First-principles data

Co2Cu2In3Al3 (space group Pm) by revPBE -> formation energy from the elements -0.08 eV per atom
monoclinic GaAlO3, (001) facet, 16.8 Å thick film by HSE06@PBE -> calculated VBM–CBM gap 3.24 eV [experimental value: GaAlO3 (alloy, R-3c): band gap 6.45 eV (film, XPS energy-loss onset)]
ZrSnS4 (space group Imma), (110) facet, 5.1 Å thick film by DFT (PBEsol) -> electron affinity (EA) 4.84 eV
CoNiSi4 (space group C2/m), (001) facet, 12.9 Å thick film by DFT (r2SCAN) -> E_vac − EF 5.09 eV
HfTiO4 (space group I-4m2), N substituting for O (next to 1 Hf and 2 Ti), 1 in 20 by DFT (PBE) -> total magnetic moment per cell 1 μB, maximum site-projected spin moment 0.553 μB
WS2 (space group P63/mmc), 2D slab, 4-layer-thick film by PBE+D3(BJ) -> electron affinity (EA) 4.02 eV [experimental value: WS2 (R3m): electron affinity 3.62 eV (film, 1 layer, inverse photoemission with UPS)]
In2ScGaZn2O8 (space group Pm) by DFT (PBE) (remark: doubtful) -> directionally averaged hole effective mass (harmonic mean) 2.035 m_e
PbMg3Se2Te2 (space group R3m) by DFT (PBE) -> unit cell dimension a 4.163 angstrom, lattice parameter c 41.39 angstrom
Pt3Zn3Al2 (space group Pm), neutral Pt on the Al site (13-fold site), relative to the pure elements, supercell of 32 atoms by AM05 (remark: doubtful: it includes the strain energy of another functional's geometry) -> defect formation enthalpy ΔHf 0.77 eV
Sr6Si4Sb7Se (space group P1), two solute atoms near each other by DFT (r2SCAN) -> unit cell dimension a 9.664 angstrom, unit cell dimension b 10.28 angstrom, lattice parameter c 13.27 angstrom, minimum Se–Se separation 3.885 angstrom
Cd5SSe4 (space group Cm), Sb-on-Cd substitution (site 2 of 5), 1 in every 15 substituted by r²SCAN+D4 (remark: doubtful: the moment doesn't fit the electron count, so bands are partly filled on this k-mesh) -> total magnetic moment per cell 0.778 μB, maximum site-projected spin moment 0.224 μB
Pb3Sn2S4Se (space group R3m) by DFT (r2SCAN) (remark: doubtful: it includes the strain energy of another functional's geometry) -> formation energy from the elements -0.58 eV per atom
ZrO2 (space group P42/nmc), (100) facet, 3.6 Å thick film by DFT (PBEsol) -> calculated minimum direct band gap 3.635 eV [experimental value: ZrO2 (tetragonal, P42/nmc): smallest direct gap 5.87 eV (film, nanostructure, 5 nm layers in Al2O3 nanolaminate, Al2O3 absorption subtracted, optical transmission and reflection)]
CaAl2Si2-type BaCd2As2 (space group P-3m1), (10-11) surface, 10.6 Å film by DFT (PBEsol) -> valence band maximum below the vacuum level 3.78 eV
Li6O2ClBr (space group P4/mmm), Ni-on-Li substitution (site 2 of 3), 1 in every 18 substituted by r²SCAN+rVV10 (remark: doubtful: it includes the strain energy of another functional's geometry) -> energy of substitution 3.12 eV
Li2O (space group R-3m), N-on-O substitution, doped with 25% nitrogen and biaxially strained by +2% in the (111) plane by DFT (PBEsol) -> total magnetic moment per cell 1 μB, maximum site-projected spin moment 0.613 μB
SiGe (space group Pmma), (100) facet, 4.0-Å-thick slab passivated with hydrogen by DFT (PBE) -> valence band maximum below the vacuum level 5.05 eV
SrTiO3 (space group P4/mmm), neutral Sr vacancy, under +1.5% of biaxial strain in the (001) plane, 30-atom cell by DFT (r2SCAN) (remark: doubtful) -> total magnetic moment per cell 2 μB
CdZnSSe (space group P3m1), I-on-S substitution, -1% biaxial strain in the (0001) plane (indexed on the ordered cell), 1 in 9 by DFT (PBE) -> unit cell dimension a 4.079 angstrom, lattice parameter c 6.976 angstrom, doped-site bond distance d_avg, averaged over the 4 nearest neighbours 2.929 angstrom, relative change in volume per atom 2.409 %
thortveitite (Sc2Si2O7) (space group C2/m), Sn-on-Sc substitution, 1 in every 10 substituted by hybrid DFT (HSE06) -> calculated max. energy gap near EF 2.927 eV, calculated gap between the highest occupied and lowest unoccupied levels 1.373 eV, total magnetic moment per cell 1 μB, maximum site-projected spin moment 0.194 μB
Ga3AlN4 (space group C2/m), (010) facet, 4.5 Å thick film by DFT (PBE) -> surface energy per unit area 2.21 J/m2
BiSb3Te6, neutral vacant Te site (site 6 of 6) in a sheet, 20-atom supercell by SCAN (remark: doubtful) -> valence band maximum below the vacuum level 4.72 eV
NiSi2 (space group Fm-3m) by DFT (r2SCAN) -> cell volume per atom 13.0 A^3/atom [experimental value: volume 13.17 Å³/atom (diffraction)]
Pb3SiGe2C6 (space group P31m), neutral Pb vacancy, 36-atom cell by DFT (PBE) (remark: doubtful: the moment doesn't fit the electron count, so bands are partly filled on this k-mesh) -> total magnetic moment per cell 1.778 μB, maximum site-projected spin moment 0.436 μB